DFT results

| formula | space group | system | observed | method | remark | CBM effective mass [m_0] |
|---|---|---|---|---|---|---|
| ordered ZnCl₁.₅Br₀.₅ | P3m1 | - | - | PBE+D4 | - | 0.35 |
| SrSb₂O₆ | P3̄1m | same cell size and shape as SrBi₂O₆ | - | GGA-PBEsol | - | 0.37 |
| In2Ga3AlP6 | Cm | - | - | SCAN | - | 0.19 |
| KMgLaMoO6 | F-43m | - | - | GGA-PBE | - | 1.05 |
| KBiSn₂O₆ | P4/mmm | - | - | r2SCAN meta-GGA | - | 0.38 |
| HfSnSe4 | P-3m1 | +1.6% biaxial strain in the (0001) plane, other dimensions held | - | PBE+D3(BJ) | - | 0.39 |
| ordered Sn₀.₅Si₀.₅O₂ | C2 | -1.2% equibiaxial strain in (010) | - | GGA-PBEsol | - | 0.64 |
| MoSe₂ | - | 2D form, uniaxially strained in-plane by -1.2%, normal to a shortest lattice vector | - | DFT-LDA | doubtful | 0.66 |
| K₄CdP₂ | R3̄m | +1.6% [112̄0] uniaxial strain, lateral dimensions fixed | - | r2SCAN meta-GGA | - | 0.29 |
| monoclinic HfO₂ | - | +4.5% equibiaxial strain in (001) | - | GGA-PBEsol | - | 1.40 |
| ordered PbHf₀.₅Ti₀.₅O₃ | Pmm2 | -0.8% equibiaxial strain in (001) | - | PBE+U | - | 0.32 |
| GeSi₂O₆ | C2 | - | - | PBE+D3(BJ) | - | 0.65 |
| AlNbO₄ | P2₁ | - | - | r2SCAN meta-GGA | doubtful | 2.57 |
| LiSbTe₂ | R3̄m | - | - | PBE+D3 | - | 0.15 |
| LiCH3O3 | Pna21 | -1.5% biaxial strain in the (001) plane, other dimensions held | - | PBEsol+D3 | - | 2.83 |
| InAlO₃ | Cm | - | - | GGA-PBE | - | 0.26 |
| ScGaN2 | R-3m | - | - | TPSS | - | 0.49 |
| ordered Hf₀.₂₅Zr₀.₅Ti₀.₂₅O₂ | C222 | - | - | GGA-PBEsol | - | 0.83 |
| Sr₃AlAs₃ | Cmce | - | - | LAK | - | 0.60 |
| ordered Zn₀.₇₅Hg₀.₂₅S₀.₅Se₀.₅ | Cm | - | - | GLLB-SC | - | 0.12 |
| MgLaYO₄ | I4mm | same cell size and shape as MgLaScO₄ | - | mBJ | - | 0.92 |
| TiO₂ | P3₁21 | +1% [112̄0] uniaxial strain, lateral dimensions fixed | unstrained TiO2 (anatase, I41/amd): electron mass 1 m_e (smallest effective mass, slightly oxygen-deficient) | r2SCAN meta-GGA | - | 1.20 |
| Sr3HfTiO7 | I4mm | - | - | DFT-LDA | - | 0.65 |
| SnSi7C8 | R3m | +2.4% shear strain between [0001] and [1-100] | - | GGA-PBEsol | doubtful | 0.50 |
| defect chalcopyrite CdGa₂Se₄ | - | - | electron mass 0.14 m_e (single crystal, 13 K, analysis of measured exciton spectra) | r2SCAN meta-GGA | - | 0.17 |
| ordered Mg₀.₂₅Cd₀.₇₅S₀.₃₇₅Se₀.₆₂₅ | Cm | (001) in-plane biaxial strain of +2%, no out-of-plane cell relaxation | - | r2SCAN meta-GGA | - | 0.15 |
| ordered Hf₀.₇₅Ti₀.₂₅O₂ | P4̄m2 | same cell size and shape as Hf₃ZrO₈ | - | GGA-PBE | - | 1.32 |
| Pb7GeO8 | Cm | on the lattice of Sn7GeO8 | - | DFT-LDA | - | 0.37 |
| SiO₂ | Cc | - | SiO2 (amorphous): electron mass 0.5 m_e (film, tunnelling effective mass, thermally grown thin oxide, Fowler-Nordheim tunnelling) | GGA-PBE | - | 0.55 |
| Ti₄Pt₃NiGe₄ | R3m | -1.5% equibiaxial strain in (0001) | - | r2SCAN meta-GGA | doubtful | 2.19 |
| α-NaS | P6̄2m | +0.8% equibiaxial strain in (0001) | - | PBE+D3(BJ) | - | 0.38 |
| ordered Sn₀.₅Ge₀.₅O₂ | Cmmm | -1.5% equibiaxial strain in (010) | - | WC | - | 0.19 |